We ran r2SCAN+rVV10 on CoMg2Se3 (Cm) and found that its formation energy from the elements is -1.1 eV per atom.
When TiGe2O6 (P4_2/mnm) is calculated with r2SCAN+U, the crystallographic density D_x is 5.50 g/cm³ and the ΔE vs. competing phases is 29 meV/atom.
We ran DFT-r2SCAN on Cr9Cd3S16 (P6_3mc) and found that its largest site-resolved magnetic moment is 2.98 μ_B, its saturation magnetisation μ_0M_s is 0.00 T, its modulus of the electron spin polarization P(E_F) is 0.00 % and its FM stabilisation energy against the most favourable competing order is -36.3 meV per magnetic atom.
When MnTc3C (Pm-3m) is calculated with DFT-r2SCAN, the formation energy from the elements is 0.1 eV per atom.
We ran r2SCAN+D4 on Sb4As2Te3 (P-3m1) and found that its magnetization M is 0.0 μ_B/atom.
When defect pyrochlore AgSbO3 is calculated with r2SCANh, the calculated band-gap energy is 1.9 eV. As measured, it has an optical gap of 2.3 eV (at room temperature, by spectroscopic ellipsometry, on a polished pressed pellet).
When NbSrO2 (P4/mmm) is calculated with DFT-r2SCAN, the calculated band-gap energy is 0.0 eV.
When tetragonal TlInSe2 (I4/mcm) is calculated with DFT-r2SCAN, the high-frequency dielectric constant ε_∞ (r2SCAN) is 8.43.
We ran r2SCAN+rVV10 on Li3As (P6_3/mmc) and found that its formation energy from the elements is -0.8 eV per atom. When Li3As (P63/mmc) is measured, the formation enthalpy is -340 kJ/mol.
We ran DFT-r2SCAN on a Pd5CoGe2Si(010) slab (Amm2) and found that its surface energy γ is 1.4 J m-2.
When Nb4CrBaO8 (P4/m) is calculated with DFT-r2SCAN, the formation energy from the elements is -2.6 eV per atom.
When IrSe2 (P-1) (no spin) is calculated with r2SCAN+rVV10, the volume is 21 A^3/atom. When IrSe2 (Pnma) is measured, the volume is 19.35 Å³/atom (diffraction).